Calculated properties

At the r2SCAN+rVV10 level, rhombohedral B6Sb in No. 166 shows a bulk elastic modulus of 170 GPa.
At the DFT-r2SCAN level, rhombohedral SnCdBr6 in No. 148 shows a bulk elastic modulus of 24 GPa.
When FePt (P4/mmm) is measured, the bulk modulus is 208.1 GPa (293 K, electromagnetic acoustic resonance). According to DFT-r2SCAN, FePt in Imma has a bulk elastic modulus of 219 GPa.
According to DFT-r2SCAN, orthorhombic Al27Fe7N34 in No. 21 has a bulk elastic modulus of 201 GPa.
At the DFT-r2SCAN level, cubic WNaO3 in No. 221 shows a bulk elastic modulus of 231 GPa.
According to r2SCAN+U, YCuCdAs2 in P3m1 has a bulk elastic modulus of 60 GPa.
According to r2SCAN+U, monoclinic W3RuFeMn3O16 in No. 5 has a bulk elastic modulus of 155 GPa.
At the r2SCAN+rVV10 level, B12OS in R3m shows a bulk elastic modulus of 216 GPa.